delta-molybdenum mononitride [P6_3mc, hexagonal]; r2SCAN; average volume per atom: 10.0 Å^3/atom [lab value: volume 10.01 Å³/atom (diffraction)]
iron disilicide [Cmce, orthorhombic], at a temperature of 300 K; r2SCAN; 50% quantile of the κL-weighted phonon frequency distribution for a 100 nm grain size: 169 1/cm; 90% quantile of the κL-weighted phonon frequency distribution for a 100 nm grain size: 326 1/cm
Rb2V3O8 [P4bm], at 300 K; r2SCAN+U; 50% quantile of the κL-weighted phonon frequency distribution for a 100 nm grain size: 156 1/cm; 90% quantile of the κL-weighted phonon frequency distribution for a 100 nm grain size: 375 1/cm
molybdenum dioxydifluoride [Pmc2_1, orthorhombic], p-type conduction; HSE06 with spin–orbit coupling; maximum S²σ/τ at 300 K: 10 ×10¹⁰ W/(m K² s); maximum S²σ/τ at 600 K: 19 ×10¹⁰ W/(m K² s); maximum S²σ/τ at 900 K: 26 ×10¹⁰ W/(m K² s)
Ba2AgAs [Fm-3m, cubic], at a temperature of 300 K; r2SCAN+rVV10; median mean free path of heat carriers: 5.0 nm; median speed of heat-carrying phonons: 1.4 km/s; median phonon scattering time for heat-carrying modes: 4.5 ps
orthorhombic lanthanum disulphide, mobile electrons; r2SCAN with spin–orbit coupling (remark: The undoped crystal's own electrons and holes change the coefficient by 10 μV/K or more up to 10¹⁸ per cm³ at 900 K, and the second set's often at heavier doping and lower temperature too. Those values hang on the gap, and on giving electrons and holes the same relaxation time. r2SCAN usually makes a gap too narrow. HSE06 gives these bands a gap of 1.30 eV); absolute Seebeck coefficient S(T = 300 K) at doping level N = 1e+18 cm⁻³: -390 μV K⁻¹; absolute Seebeck coefficient S(T = 300 K) at doping level N = 1e+19 cm⁻³: -201 μV K⁻¹; absolute Seebeck coefficient S(T = 300 K) at doping level N = 1e+20 cm⁻³: -60 μV K⁻¹
rhombohedral yttrium oxide fluoride, at a temperature of 600 K; r2SCAN; median mean free path of heat carriers: 8.3 nm; median speed of heat-carrying phonons: 3.5 km/s; median phonon scattering time for heat-carrying modes: 2.3 ps
Ba4Hf3S10 [I4/mmm, tetragonal]; r2SCAN and r2SCAN+rVV10; highest infrared-active longitudinal optical mode frequency: 421 1/cm